First-principles data

According to r2SCAN+SOC, BaCaZn2Ga2 [P-3m1] has an average volume per atom of 24.2 Å^3/atom.
According to r²SCAN, Fe2Sr2OS2F2 [I4/mmm] has a magnetization M of 0.89 μB per atom.
At the GGA-PBEsol level, Al2GaIn2N5 [R3m] shows a lowest q = 0 optical phonon frequency ν_opt (minus sign if imaginary) of 59.63 cm⁻¹.
According to HISS+SOC, beta-gold monoselenide [C2/m] (+1.5% strain along the [001] axis, no transverse cell relaxation) (remark: doubtful) has a computed min. direct gap of 1.863 eV.
According to GGA-PBEsol, Zn3MgNa2Rb2As4 [Fmm2] has an average volume per atom of 24.5 Å^3/atom.
At the HSE level, Mg2C [Fm-3m] (+1.5% biaxial strain in the (001) plane) shows a computed band gap Eg of 1.30 eV.
According to HSE, LiRhS2 [P-3m1] has a computed min. direct gap of 2.211 eV.
At the HSE level, TlNa2KBrCl3 [Pm] (biaxial ε∥ = -3%, (001) plane) shows a lowest q = 0 optical phonon frequency ν_opt (minus sign if imaginary) of 46.25 cm⁻¹.
At the r2SCAN+D3(BJ) level, Li2TeI4Br2 [C2] shows an E_form of -1.03 eV/atom.
According to r2SCAN+D3(BJ), PbSrLi2Sb2 [P-3m1] has a computed band gap Eg of 0.80 eV.
According to B1WC, TiHfZnMgN4 [P2/m] (under biaxial strain of +2.4% in the (001) plane, other dimensions fixed) has a computed band gap Eg of 1.83 eV.
According to GGA-PBEsol, calcium bromide (CaBr2) [Fm-3m] has an E_form of -2.14 eV/atom. Experiment gives CaBr2 (Pnnm) a formation enthalpy of -161.3 kcal/mol.
According to PET-OMat-S (machine-learned potential), CeFeGe3 [I4mm] (remark: without LO-TO splitting) has a highest optical phonon frequency at Γ of 314 cm⁻¹.
According to r²SCAN, In6Sb2Se3S [Amm2] has a mean separation ⟨d⟩ between sulfur and its 6 closest neighbors of 2.902 angstrom.
According to GGA-PBEsol, SrSnTe2 [Cm] has an average volume per atom of 34.1 Å^3/atom.
At the r2SCAN+SOC level, MoPt2-type Pt2W (uniaxial strain ∥ [100]: -0.75%) shows a density of states within about 0.2 eV of the Fermi energy of 0.529 states/eV per atom, an average Fermi velocity of 5.620 10⁵ m/s, an energy relative to the unstrained structure of 1.059 meV per atom and a uniaxial stress (tension positive) of -3.043 GPa.
At the SOGGA level, YSbO4 [I4_1/amd] shows a computed min. direct gap of 2.541 eV.
According to GGA-PBEsol, Zn2Ga3AlO8 [R-3m] (-3% biaxial strain in the (0001) plane) (remark: doubtful: two programs disagree under PBEsol) has an energy relative to the unstrained structure of 23.73 meV per atom.
At the GGA-PBEsol level, BiOsSb [Pmn2_1] shows an elastic Debye temperature θD of 292.4 K.
At the PBEsol+D3(BJ) level, rhombohedral indium monoselenide (remark: without LO-TO splitting) shows a highest optical phonon frequency at Γ of 237 cm⁻¹. In experiments on it, the highest zone-centre phonon is 227 cm⁻¹ (gamma (layered), Raman).
At the SOGGA level, Ti5Co [Cmmm] shows an E_form of -0.12 eV/atom.
At the rVV10 level, iodyl fluoride (IO2F) [Cc] (under biaxial strain of +3% in the (010) plane, other dimensions fixed) shows an energy relative to the unstrained structure of 4.568 meV per atom and a mean biaxial stress (tension positive) of 1.368 GPa.
According to HSE, YEu4Ba [P4/mmm] (remark: doubtful: it relaxed to a cell whose proportions differ from the given one's by over 8%) has a lowest q = 0 optical phonon frequency ν_opt (minus sign if imaginary) of 29.34 cm⁻¹.
According to PET-OMAD-S (machine-learned potential), SnAl3Pd2 [Pn-3m] has an aggregate shear-wave velocity VS of 2.510 km/s and an elastic Debye temperature θD of 318.4 K.
According to r2SCAN+D3(BJ)-ATM, Ga6P3SbAs2 [Cm] has an E_form of -0.40 eV/atom.
According to HISS, paramontroseite vanadium dioxide (under +5.4% shear between [001] and [100]) (remark: doubtful) has a computed band gap Eg of 2.35 eV. When unstrained VO2 (monoclinic M1, P21/c) is measured, the band gap is 0.6 eV.
At the GGA-PBEsol level, BaLi2P2 [I4/mmm] shows an E_form of -0.88 eV/atom.
According to GGA-PBEsol, alpha-bismuth trioxide (under an applied pressure of 10 GPa) has a lowest q = 0 optical phonon frequency ν_opt (minus sign if imaginary) of 43.32 cm⁻¹, a mean high-frequency relative permittivity of 7.501 and a mean long-wavelength refractive index of 2.739. Experiment gives Bi2O3 (P21/c) at ambient pressure a refractive index of 2.45 (at 589 nm).
At the HSE level, GaAlTa8Ge2 [P422] (biaxial ε∥ = +1.2%, (001) plane) shows an average volume per atom of 17.0 Å^3/atom.
According to HISS, BaNbNO2 [P4mm] has a computed band gap Eg of 3.55 eV. As measured, BaNbNO2 (perovskite, Pm-3m) has a band gap of 1.7 eV.
At the HSE level, Al2Ti5 [C2/m] (under an applied pressure of 6 GPa) shows an average volume per atom of 15.8 Å^3/atom.
At the r²SCAN level, TiCs2Se3 [Cmcm] (biaxial ε∥ = +2%, (010) plane) shows an energy relative to the unstrained structure of 3.657 meV per atom and a mean biaxial stress (tension positive) of 0.799 GPa.